Calculated properties

| Crystal | Space group | Theory | Result | observed |
|---|---|---|---|---|
| YNiO3 | P21/c | r2SCAN+U | volume 10.6 Å^3/atom | - |
| thallium lanthanum selenide (TlLaSe₂) | P6₃/mmc, hexagonal | r2SCAN+rVV10 | electron effective mass for density of states calculations 3.48 m₀; minimum directional electron effective mass 1.02 m₀; electron effective mass in the heaviest direction 1.59 m₀; energy separation to the next conduction band at the CBM 0.20 eV; hole DOS mass 0.40 m₀; mh* along the lightest direction 0.29 m₀ | - |
| Li2Hg | P6/mmm | r²SCAN | mass density 6.95 g/cm^3; energy relative to competing phases 42 meV per atom; cohesion energy 1.49 eV atom⁻¹; density of states at the Fermi energy 0.36 per eV per atom | - |
| BrCaH₂N | Imma, orthorhombic | r²SCAN | computed Eg 3.92 eV | - |
| nepheline (AlNaO₄Si) | - | r2SCAN+rVV10 | volume 12.1 Å^3/atom | volume = 13.09 Å³/atom (diffraction) |
| hexagonal elpasolite Cs2NaAlF6 | R-3m | r2SCAN+rVV10 | magnetization M 0.00 Bohr magnetons per atom | - |
| LiZn2 | Cmcm | r2SCAN, from the optical spectrum | plasma frequency of the Drude term 7.71 eV | - |
| Ag2SiP2 | I-42d | r²SCAN | magnetization M 0.00 Bohr magnetons per atom | - |
| TlF | Pm-3m | r²SCAN | mass density 9.79 g/cm^3; cohesion energy 3.25 eV atom⁻¹ | TlF (Pbcm): density = 8.36 g/cm³ (293 K), cohesive energy = 582 kJ/mol (heats of formation) |
| Br₆Cs₂NePd | Fm3̄m, cubic | r2SCAN+rVV10 | magnetization M 0.00 Bohr magnetons per atom | - |
| TaOCl2 | C2/m | r2SCAN+rVV10 | magnetization M 0.00 Bohr magnetons per atom | - |
| ZrBr | R-3m | vdW-DF3-opt2 | mass density 5.74 g/cm^3; energy relative to competing phases -19 meV per atom; density of states at the Fermi energy 0.19 per eV per atom | - |